Formula, Space group, Case, Functional, Result, measured
GdYAl2O6, Pmn21, -, r2SCAN, theoretical density 6.40 g cm⁻³; formation energy with respect to competing phases 1 meV/atom; cohesive energy E_c 6.84 eV per atom, -
"TiC/2.1 nm HfO2/0.7 nm SiO2 (O-plane vacancies: 3, contact-plane vacancies: 4, 2nd plane: 3 N + 1 O)", -, -, PBEsol interface line-up with HSE06 oxide band edges, WF_eff 4.01 eV, -
"WS2, doped with 10^19.7 cm⁻³ Nb, grown at 900 °C with anion share 0.6", -, -, HSE06 with PBEsol spin-orbit shift, acceptor energy level 0.177 eV, -
YAcSe2, R-3m, -, r2SCAN, theoretical density 7.14 g cm⁻³; formation energy with respect to competing phases 10 meV/atom; cohesive energy E_c 5.24 eV per atom; DOS(E_F) 0.42 per eV per atom, -
"ZrO2: monoclinic ZrO2 with 1 C and 2 Y added, and 2 Zr removed, structure d99a09", -, -, r2SCAN, energy change from the start -1.01 eV, -
YTa5Ru4(001) surface, P4/mmm, -, r2SCAN, E_surf 1.42 J/m2, -
Cs2Pt3AgTl4, P6/mmm, -, r2SCAN, theoretical density 7.41 g cm⁻³; cohesive energy E_c 3.15 eV per atom; DOS(E_F) 0.506 per eV per atom, -
Pd2TiAl(10-12) surface, P63/mmc, -, r2SCAN, E_surf 1.74 J/m2, -
EuFeF6, R-3, -, r2SCAN, calculated smallest valence-to-conduction band separation at the same k-point 0.59 eV, -
"AlInP2 (thickness 1 um, dopant conc. 1E+15 cm-3)", -, -, VASP (mBJ), V_BD 71.7 V; ionization threshold energy for electrons 3.42 eV; electron drift velocity at the onset of breakdown 0.574 10⁷ cm/s, -
rhombohedral YOCl, -, -, r²SCAN+D4, calculated smallest valence-to-conduction band separation at the same k-point 5.21 eV, -
RhZn, Pm-3m, (210) surface, r2SCAN, E_surf 2.10 J/m2, -
Ca2YPt, Pnma, -, PBE, net spin moment 0.00 Bohr magnetons per atom, -
U2ScTiSi2, P4/nmm, -, r2SCAN, volume 18.5 Å^3/atom, -
SbPO4, C2/c, -, r2SCAN, calculated VBM–CBM gap 3.40 eV, -
PrNiAs2, Cmme, -, r2SCAN, enthalpy of formation -0.98 eV per atom, -
SrCeN2(10-14) surface, R-3m, -, r²SCAN+rVV10, ionisation energy 3.13 eV, -
NiRh2Sb3Te3, P21/c, -, r2SCAN, net spin moment 0.00 Bohr magnetons per atom, -
Li6CaB8O16, P2, -, r2SCAN, ε_elec from r2SCAN 2.85, -
Ba in 10 nm of Ga19In17N36, -, -, drift-diffusion with HSE06 capture coefficients and radiative matrix elements, log10 of the internal quantum efficiency (IQE) at 10 A/cm² -2.18 %, -
BaSn2, P-3m1, -, PBE, volume 36.4 Å^3/atom, "volume 34.65 Å³/atom (293 K, diffraction)"
"4H-SiC, doped with 10^16.5 cm⁻³ Al, grown at 2200 °C with anion share 1", -, -, VASP (PBEsol), base-10 logarithm of the hole concentration per cm³ 16.34; acceptor energy level 0.160 eV; common logarithm of the solubility per cubic centimeter 20.70; solute supersaturation Δμ -2.57 eV, -
LaY2Ni9, R-3m, -, r2SCAN, enthalpy of formation -0.32 eV per atom, -
"4H-SiC with aluminum and germanium doping concentrations of 10^19.6 and 10^19.8 cm^-3, respectively, grown at 1750 °C and anion share 1", -, -, HSE06 defect energies in mass action, base-10 logarithm of the hole concentration per cm³ 18.42; solute supersaturation Δμ -0.0927 eV, -
Zn3WCl12(0001) surface, P-31m, -, r²SCAN+rVV10, VBM depth below vacuum (semi-local functional) 7.93 eV; semilocal electron affinity χ = E_vac − E_C 6.01 eV, -
Si2P2S, P42/mnm, -, r2SCAN, volume 23.5 Å^3/atom, -
Ba2Pt, R-3m, -, r²SCAN+rVV10, theoretical density 5.86 g cm⁻³; cohesive energy E_c 4.19 eV per atom; DOS(E_F) 0.437 per eV per atom, -
ThB2C, R-3m, (11-23) surface, r²SCAN+rVV10, E_surf 2.04 J/m2, -
Rb2PdBr4, P4/mmm, -, "the study of doping limits (r²SCAN+rVV10, against HSE06's band edges)", p-type Fermi-level pinning energy above the valence-band maximum 1.10 eV; n-type dopability limit below the conduction-band minimum (CBM) 0.31 eV; lower of the n-type and p-type doping limits 0.31 eV, -
+0.52%-strained GaAs with germanium doping of 2×10¹³ cm⁻³, -, -, VASP (PBEsol), binding energy (BE) 21.4 meV; root mean square (RMS) radius 4.36 nm; freeze-out temperature T_f 32.4 K, -
CrZrO5, P4/n, "(100) surface, no spin", r²SCAN+rVV10, E_surf 0.65 J/m2, -
CaZnOSe, P63mc, -, r2SCAN, theoretical density 4.45 g cm⁻³; formation energy with respect to competing phases 24 meV/atom; cohesive energy E_c 4.24 eV per atom, -